First-principles data

When a sheet of InSbTe3 (in-plane ε_xx = ε_yy = +1%) is calculated with DFT (PBEsol), the energy difference ΔE with respect to the unstrained lattice is 1.398 meV atom⁻¹ and the average in-plane stress σ_2D (+ tensile, − compressive) is 0.731 N/m.
When monoclinic InGaO3 is calculated with DFT (PBEsol) (remark: doubtful: it includes the strain energy of another functional's geometry), the enthalpy of formation is -1.72 eV per atom.
We ran PBE0@PBE on a sheet of WMoO4 and found that its calculated minimum vertical band gap is 3.246 eV.
When Na4TeO5 in P-1, no. 2 is calculated with HSE06@PBE, the calculated minimum vertical band gap is 3.735 eV.
We ran AM05 on FeNi in Pm-3m, no. 221 and found that its net magnetic moment μ is 1.74 μ_B/atom. Measurements on Fe0.5Ni0.5 (alloy, Fm-3m) find a saturation moment per atom of 1.69 μB (experimental value quoted from Swartzendruber et al.).
When Ta3Co8Al in R3m, no. 160 (pressurized to 15 GPa) is calculated with PW91 (remark: doubtful: the result may have an error that comes from the set-up or the analysis), the net magnetic moment μ is 0.00 μ_B/atom.
When indium(II) telluride in I4/mcm, no. 140 (+3% isotropic strain within the (001) plane) is calculated with DFT (PBE), the volume per atom is 35.2 Å3/atom. Experiment gives unstrained InTe (Fm-3m) a volume of 29.22 Å³/atom (diffraction).
We ran DFT (PBE) on LuSbO4 in P21212, no. 18 and found that its enthalpy of formation is -2.30 eV per atom.
We ran r2SCAN meta-GGA on MgCdZnO3 in P21, no. 4 (ε_biax = +3% in the (001) plane, all other strains zero) and found that its mean nearest-neighbour (NN) spacing is 2.051 angstrom, its shortest Mg–X distance (X in the first shell) is 2.007 angstrom and its longest Mg bond length in the first coordination shell is 2.029 angstrom.
When Al3As3N8 in Pm is calculated with SevenNet-l3i5 (machine-learned potential), the bulk modulus B is 156 GPa.
We ran r2SCAN meta-GGA on Bi2RuFeO6 in R3, no. 146 and found that its electronic DOS in a window of about ±0.2 eV centered on the Fermi energy is 0.613 states/eV per atom, its spin polarization near the Fermi level is 0.81 % and its maximum spin magnetic moment on a single atom is 3.925 μ_B.
When Mg2CdZn2O5 in R3m is calculated with MACE-MPA-0 (machine-learned potential), the bulk modulus B is 106 GPa.
We ran rev-vdW-DF2 on WZrTe4 in P-6m2, no. 187 and found that its crystallographic density D_x is 7.872 g/cc, its mean nearest-neighbour (NN) spacing is 2.825 angstrom, its lattice constant a is 3.690 angstrom, its c-axis lattice parameter is 14.05 angstrom and its average of the 6 shortest interatomic distances from the Zr site is 2.884 angstrom.
When SrScIr4 in F-43m, no. 216 is calculated with DFT (PBEsol), the electronic DOS in a window of about ±0.2 eV centered on the Fermi energy is 0.893 states/eV per atom.
When Ga2B3N4As in Imm2 is calculated with DFT-LDA, the calculated minimum vertical band gap is 0.527 eV.
When InGa2N3 in Cmc21, no. 36 is calculated with GFN1-xTB (tight binding), the volume per atom is 14.2 Å3/atom.